Calculated properties

ordered Ge0.75Si0.25 (space group P6_3mc, no. 186), -0.8% biaxial strain parallel to (0001)
functional: HSEsol
calculated bandgap: 0.80 eV

thallium tantalum selenide (Tl3TaSe4) (space group I-43m, no. 217)
functional: GW (G0W0 from PBE)
calculated bandgap: 2.95 eV

thortveitite-type indium germanate
functional: PBE
calculated bandgap: 2.00 eV
experiment: band gap 4.43 eV

ordered Sn0.5Si0.25Ge0.25O2 (space group Imm2, no. 44)
functional: LDA
calculated bandgap: 1.50 eV

SnSb2S2Te2, 2D sheet, in-plane strain: +4%, biaxial
functional: HSE06@PBE
calculated bandgap: 0.39 eV

Al5InN5P (space group P3m1, no. 156), same cell size and shape as GaAl5N5P
functional: HSE03
calculated bandgap: 0.00 eV

ThCN (space group C2/m), +2% biaxial strain in the (100) plane, other dimensions held
functional: HSE06
calculated bandgap: 2.79 eV

CsCl-type CdLa (space group Pm-3m)
functional: PBEsol
calculated bandgap: 0.00 eV

ordered LiTa0.5Nb0.5O3 (space group R3, no. 146), P = 7.5 GPa
functional: PBE
calculated bandgap: 4.07 eV

Al2Ru (space group I4/mmm, no. 139), -1.5% [100] uniaxial strain
functional: PBEsol
calculated bandgap: 0.00 eV
experiment: unstrained Al2Ru (Fddd): band gap 0.3 eV (polycrystal, 95% dense, Arrhenius fit of resistivity above 500 K)

Ni3CdO4 (space group Pm-3m, no. 221), uniaxial [111] strain of +1%, laterally clamped
functional: PBEsol
calculated bandgap: 0.00 eV

ordered BiBr1.5I1.5, 2D sheet, uniaxially strained in-plane by +4.8%, normal to a shortest lattice vector, remaining dimensions unchanged
functional: HSE06@PBE
calculated bandgap: 3.35 eV

niobium(V) oxide (Nb2O5) (space group Pmmn, no. 59), +1.5% biaxial strain parallel to (010)
functional: r2SCAN
calculated bandgap: 2.78 eV
experiment: Nb2O5 (phase not stated): band gap 3.4 eV (n-type)

Pb4S3Se (space group Cmmm), +3% biaxial strain in the (001) plane
functional: TASK
calculated bandgap: 1.28 eV

InNb4C3 (space group P6_3/mmc, no. 194)
functional: PBEsol
calculated bandgap: 0.00 eV

MoSSe (space group P3m1, no. 156)
functional: GFN1-xTB (tight binding)
remark: doubtful: it relaxed to a cell whose proportions differ from the given one's by over 8%
calculated bandgap: 0.57 eV
experiment: MoSSe (P3m1): optical gap 1.78 eV (film, 1 layer, 0 K, photoluminescence of the neutral exciton)

RuMoGe2 (space group P2_1, no. 4)
functional: rSCAN
calculated bandgap: 0.00 eV

ordered Al0.25Ga0.75Te0.375Se0.375S0.25 (space group Pm, no. 6), P = 1.5 GPa
functional: PBE+D3
calculated bandgap: 0.74 eV

rutile zinc fluoride (space group P4_2/mnm, no. 136), +0.8% [100] uniaxial strain
functional: optB88-vdW
calculated bandgap: 3.57 eV
experiment: unstrained ZnF2 (P42/mnm): band gap 7.0 eV

ordered NaPbCl1.5I1.5 (space group P-4m2, no. 115), P = 2 GPa
functional: PBE0@PBE
calculated bandgap: 2.89 eV

ZrSSe (space group P-3m1, no. 164)
functional: HSEsol
calculated bandgap: 0.61 eV
experiment: band gap 1.46 eV (single crystal, n-type, approximate)

CuScSTe (space group Pmm2, no. 25), -1% [001] uniaxial strain
functional: HSE06
remark: doubtful: the gap is so narrow that the bands may be crossed or inverted
calculated bandgap: 0.14 eV

CoIr2Ru2 (space group R3m, no. 160), +4.5% [0001] uniaxial strain
functional: BLYP
calculated bandgap: 0.00 eV

LiSbTe2 (space group R-3m, no. 166)
functional: LDA
calculated bandgap: 0.65 eV

Sr3PSb (space group Pmm2, no. 25)
functional: HSE06@PBE
calculated bandgap: 0.81 eV

Sr2SiCO6 (space group R32, no. 155), +3% biaxial strain parallel to (0001)
functional: HSE06@PBE
calculated bandgap: 4.97 eV

Cd3SeTe2 (space group P3m1), at 1.5 GPa
functional: HSE06@PBE
calculated bandgap: 1.12 eV

Bi2Y2SbCl (space group P3m1, no. 156)
functional: PBE+D3(BJ)
calculated bandgap: 0.00 eV

Ni2LaSi3 (space group P6/mmm, no. 191), +0.8% biaxial strain parallel to (0001)
functional: PBE
calculated bandgap: 0.00 eV

cubic PbHfO3 (space group Pm-3m), started as Pmmm
functional: WC
calculated bandgap: 2.38 eV
experiment: PbHfO3 (perovskite, Pbam): band gap 3.4 eV (optical measurement)

Hg2GeSe4 (space group I-4, no. 82), same cell size and shape as Hg2SnSe4
functional: PBEsol
calculated bandgap: 0.36 eV
experiment: unstrained Hg2GeSe4 (I-4): band gap 1.17 eV (powder, UV-vis diffuse reflectance)

In3NPAs (space group P3m1, no. 156)
functional: HSEsol
calculated bandgap: 0.00 eV